First-principles data

MACE-MPA-0 (machine-learned potential) gives CoN2Zr2 (No. 139) a shear modulus (Hill average) of 111.9 GPa, a Young's modulus (Hill average) of 289.6 GPa, an elastic constant C11 of 392.9 GPa, an elastic constant C12 of 212.8 GPa, an elastic constant C13 of 122.8 GPa and an elastic constant C33 of 406.8 GPa.
HSE06+D3 predicts that C16H4F6N2S2 (P-1) has a lattice constant a of 3.834 Å, a lattice constant b of 6.098 Å, a lattice constant c of 15.85 Å, a density of 1.829 g/cm³ and a mean distance to the nearest neighbour of 1.297 Å. Experiment gives it a = 3.744, b = 6.07, c = 15.84 Å (single crystal, 93.2 K, single-crystal X-ray diffraction, on the paper's own axes).
GGA-PBEsol gives Al2N5Sc2Y (No. 12) (-0.5% biaxial strain parallel to (001)) a hole mass (harmonic mean over directions) of 0.458 m_e, an energy relative to the unstrained cell of 0.880 meV/atom and a mean in-plane stress, positive in tension of -2.442 GPa.
PET-MAD-S 1.6 (machine-learned potential) gives SbVZr (No. 139) a shear modulus (Hill average) of 32.12 GPa, a Young's modulus (Hill average) of 88.01 GPa, an elastic constant C11 of 123.4 GPa, an elastic constant C12 of 95.56 GPa, an elastic constant C13 of 103.7 GPa and an elastic constant C33 of 195.7 GPa.